Computed values

Formula; Symmetry; System; Functional; Remark; Result; observed
monoclinic Mg2Pt3O8; C2/m; -; r²SCAN; -; high-frequency dielectric constant ε_∞ (r2SCAN) 5.51; -
GeSi2O6; P32; -; r²SCAN; without LO-TO splitting; highest optical phonon frequency at Γ 1154 cm-1; -
cinnabar-type HgSe; -; temperature: 600, bands: hse06, carriers: electrons, doping: 19; perturbation theory (r²SCAN); -; ion-clamped dielectric constant passed to AMSET 10.1; -
PtCu3Ga4Al4; P-43m; -; r²SCAN; -; CIELAB a* − b* 23; -
LiI; Fm-3m; -; r²SCAN+D4; -; atomic volume 26.8 Å^3/atom; volume = 27.00 Å³/atom (diffraction)
rhombohedral Hf2CN; R-3m; -; r²SCAN; -; "v_F (rms) 9.94 10⁵ m/s; intraband plasma frequency for a-axis polarisation 6.97 eV; plasma frequency for light polarized along b 6.97 eV; c-axis plasma frequency 6.65 eV"; -
orthorhombic Tb3PS2; Immm; -; r²SCAN; -; heat of formation -2.22 eV per atom; -
Zn(NH2)Cl; Pna21; -; r²SCAN; -; compression modulus 20 GPa; -